DFT results

PET-OMAD-S (machine-learned potential) run on monoclinic gold monoselenide (C2/m) (remark: doubtful: it relaxed to a cell whose proportions differ from the given one's by over 8%) finished: volume = 22.3 Å^3/atom [lab value: volume = 23.02 Å³/atom (diffraction)]
DFT-PBE run on InAlN2 (R3m), neutral Al-on-In antisite, 28-atom cell, from the pure elements finished: defect formation energy = -3.29 eV
PET-MAD-S 1.6 (machine-learned potential) run on trigonal WMoSeTe₃ (P3m1), neutral antisite Mo on the W sublattice (Mo_W), 24-atom cell, from the pure elements (remark: doubtful: it includes the strain energy of another functional's geometry) finished: defect formation energy = -0.56 eV
LAK run on Hf2Zr2C3N (R3m), neutral C-on-N antisite, 32-atom cell finished: density of states N(E) averaged over approximately EF ± 0.4 eV = 0.128 states/eV per atom